First-principles data

Compound  Symmetry  Case  Functional  Remark  Result  experiment
TiVO$_4$  #119  -  MACE-MPA-0 (machine-learned potential)  without LO-TO splitting  maximum zone-center phonon frequency (no LO-TO splitting) 463 cm^-1  -
Al$_4$P$_3$As  #25  -  r2SCAN  -  m$_e$* 0.31 m0  -
ZrTiNb$_2$N$_4$  #160  +2% biaxial strain parallel to (0001)  optB88-vdW  -  density of states N(E) averaged over approximately E$_F$ ± 0.2 eV 0.415 states/eV per atom  -
Ti2Fe4SnC  P4/mmm  at 4 GPa  PBEsol  -  volumetric strain -1.644 %  -
In$_3$Al$_3$P$_5$As  #156  -  GFN1-xTB (tight binding)  -  V/N 24 Å3/atom  -
Sc$_2$AgGeN$_4$  #187  -  PET-MAD-S 1.6 (machine-learned potential)  -  heat of formation -0.7 eV/atom  -
SiC3  Imm2  +3% uniaxial strain along [100]  PBE+D3(BJ)  -  hole effective mass m$_h$* harmonically averaged over directions 0.543 m0  -
4H-GeC  #186  -  GFN1-xTB (tight binding)  without LO-TO splitting  maximum zone-center phonon frequency (no LO-TO splitting) 685 cm^-1  -
ZnHgSeTe  #25  -  PET-OMat-S (machine-learned potential)  -  heat of formation -0.4 eV/atom  -
Nb3WO8  Cmmm  -  LDA  -  density of states N(E) averaged over approximately E$_F$ ± 0.4 eV 0.467 states/eV per atom  -
GaAlSb$_2$  #115  -  PBE  without LO-TO splitting  maximum zone-center phonon frequency (no LO-TO splitting) 313 cm^-1  -
TiWSi$_4$  #22  +0.8% biaxial strain parallel to (001)  PBEsol  -  longest center-to-vertex distance in the Ti coordination polyhedron 3.187 Å; relative change in the (001) interplanar spacing -0.485 %  -
TiO$_2$  #154  -1.5% biaxial strain parallel to (0001)  GFN1-xTB (tight binding)  -  V/N 17 Å3/atom  unstrained TiO2 (P42/mnm): volume = 10.39 Å³/atom (300 K, diffraction)
orthorhombic ZnSiN$_2$  -  (010) biaxial strain, ε$_∥$ = +2.4%, ε$_⊥$ = 0  r2SCAN  -  mean distance to the closest neighbouring atom 1.834 Å; smallest first-neighbour distance of silicon 1.752 Å; longest center-to-vertex distance in the Si coordination polyhedron 1.774 Å  -
Cr$_2$WMoN$_4$  #8  +1.2% biaxial strain parallel to (100)  PBE  doubtful: the cells may differ in a second way, such as a distortion that only some of them made, so their differences needn't come from the stated change  density of states N(E) averaged over approximately E$_F$ ± 0.2 eV 0.613 states/eV per atom; strain energy 2.802 meV/atom; average of the two in-plane principal stresses (tension taken as positive) 5.603 GPa  -
InGaAsSb  #25  -0.75% biaxial strain parallel to (010)  r2SCAN  -  strain energy 1.205 meV/atom; average of the two in-plane principal stresses (tension taken as positive) -0.864 GPa  -